Within GFN1-xTB (tight binding), orthorhombic GaB5N3P3 in Amm2 (remark: without LO-TO splitting) is found to have an ω_max(Γ) of 1467 cm-1.
Within PBE, 3C-SiC in F-43m (ε_[110] = -3%, uniaxial) (remark: without LO-TO splitting) is found to have an ω_max(Γ) of 805 cm-1. In experiments on unstrained SiC (3C (zinc blende), F-43m), the highest zone-centre phonon is 797.5 cm⁻¹ (292 K, FTIR reflectance).
trigonal Te in P3_121 (under biaxial strain of +2% in the (0001) plane) was studied in PBE (remark: without LO-TO splitting), where its ω_max(Γ) equals 133 cm-1. When unstrained Te (trigonal, P3121) is measured, the highest zone-centre phonon is 140 cm⁻¹ (300 K, Raman scattering).
trigonal YScGaN3 in P3m1 was studied in PET-OMAD-S (machine-learned potential) (remark: without LO-TO splitting), where its ω_max(Γ) equals 627 cm-1.
Within PBEsol, LaAuO2 in R-3m (at 10 GPa) (remark: without LO-TO splitting) is found to have an ω_max(Γ) of 697 cm-1.
tetragonal Ge2ZrNbO6 in P4/mmm was studied in SevenNet-l3i5 (machine-learned potential) (remark: without LO-TO splitting), where its ω_max(Γ) equals 742 cm-1.
LaH2F in P6/mmm (-3% uniaxial strain along [11-20], other dimensions held) was studied in PBEsol (remark: without LO-TO splitting), where its ω_max(Γ) equals 1193 cm-1.
LaSc in P4/mmm (+1% biaxial strain in the (001) plane) was studied in optB88-vdW (remark: without LO-TO splitting), where its ω_max(Γ) equals 151 cm-1.
trigonal MgZnSe2 in P3m1 was studied in PBE (remark: without LO-TO splitting), where its ω_max(Γ) equals 282 cm-1.
rhombohedral GeSb7 in R3m was studied in MACE-MPA-0 (machine-learned potential) (remark: without LO-TO splitting), where its ω_max(Γ) equals 165 cm-1.
LaMnZn2 in P4/mmm was studied in PET-OMat-S (machine-learned potential) (remark: without LO-TO splitting), where its ω_max(Γ) equals 173 cm-1.
Within PBE, orthorhombic SiGe in Pmma (remark: without LO-TO splitting) is found to have an ω_max(Γ) of 468 cm-1. When Si0.5Ge0.5 (diamond-type random alloy, Fd-3m) is measured, the highest zone-centre phonon is 490 cm⁻¹ (film, 300 K, Raman scattering).
orthorhombic PbZrO3 in Amm2 (under 3 GPa pressure) was studied in PET-OMat-S (machine-learned potential) (remark: without LO-TO splitting), where its ω_max(Γ) equals 555 cm-1.
monoclinic GeHf2N4 in Pm was studied in PET-MAD-S 1.6 (machine-learned potential) (remark: without LO-TO splitting), where its ω_max(Γ) equals 882 cm-1.
Within PET-OMat-S (machine-learned potential), tetragonal NbP in I4_1md (under biaxial strain of +0.75% in the (001) plane) (remark: without LO-TO splitting) is found to have an ω_max(Γ) of 362 cm-1. Experimentally, unstrained NbP (I41md) has a highest zone-centre phonon of 391 cm⁻¹ (single crystal, Raman at room temperature).
Within PBEsol, cubic Cs3Sr in Pm-3m (remark: without LO-TO splitting) is found to have an ω_max(Γ) of 52 cm-1.